{"formula": "AmCsTe2", "sg": "#166", "xc": "r2SCAN+rVV10", "volume per atom [A^3/atom]": 40.9}
{"formula": "Bi3O7As", "sg": "#160", "xc": "r²SCAN", "volume per atom [A^3/atom]": 15.5}
{"formula": "SrMg3In4", "sg": "P4/mmm", "xc": "r²SCAN", "volume per atom [A^3/atom]": 25.2}
{"formula": "Pt2ScSi3", "sg": "#12", "xc": "r²SCAN", "volume per atom [A^3/atom]": 16.4}
{"formula": "ZrZn11", "sg": "I41/amd", "xc": "r²SCAN", "volume per atom [A^3/atom]": 14.7}
{"formula": "Tl2HfI4Cl2", "sg": "C2/m", "xc": "r2SCAN+rVV10", "volume per atom [A^3/atom]": 34.6}
{"formula": "Pd6ScCa", "sg": "#123", "xc": "r²SCAN", "volume per atom [A^3/atom]": 16.4}
{"formula": "Al2NiSc6", "sg": "#189", "xc": "r²SCAN", "volume per atom [A^3/atom]": 21.0}
{"formula": "KNpGeO5", "sg": "C2/c", "xc": "r²SCAN", "volume per atom [A^3/atom]": 15.7}
{"formula": "BaY4Si3O13", "sg": "P63", "xc": "r²SCAN", "volume per atom [A^3/atom]": 12.8}
{"formula": "MnPt3", "sg": "I4/mmm", "xc": "r²SCAN", "volume per atom [A^3/atom]": 15.0, "expt.": "MnPt3 (Pm-3m): volume 14.83 Å³/atom (diffraction)"}
{"formula": "ordered Rb0.5Li0.5AcO2", "sg": "#63", "xc": "r²SCAN", "volume per atom [A^3/atom]": 18.9}